Calculated properties

1. cadmium telluride: r²SCANh (remark: without LO-TO splitting) maximum zone-center phonon frequency (no LO-TO splitting) 137 cm-1; vs observed: highest zone-centre phonon = 141 cm⁻¹ (Raman scattering)
2. 1T-titanium diselenide in P-3m1: HSE06+D3 (remark: without LO-TO splitting) maximum zone-center phonon frequency (no LO-TO splitting) 339 cm-1
3. HgTe in F-43m: SCAN (remark: without LO-TO splitting) maximum zone-center phonon frequency (no LO-TO splitting) 89 cm-1; vs observed: HgTe (zinc blende, F-43m): highest zone-centre phonon = 116 cm⁻¹ (film, 1.5 K, resonant Raman scattering)
4. calcite-type iron borate: optB88-vdW (remark: without LO-TO splitting) maximum zone-center phonon frequency (no LO-TO splitting) 1151 cm-1